Simulation summary

Compound	Symmetry	Theory	Atomic volume [A^3/atom]	expt.
Sn	P43212	MACE-MPA-0 (machine-learned potential)	31.8	Sn (I41/amd): volume 27.06 Å³/atom (298 K, diffraction)
SrBi2ZrO6	R3	SevenNet-l3i5 (machine-learned potential)	16.3	-
K₂NbO₄Rb	I4̄2m, #121	DFT (PBEsol)	21.9	-
MoRu₄Ti₅	P4/mmm, #123	DFT (PBEsol)	14.4	-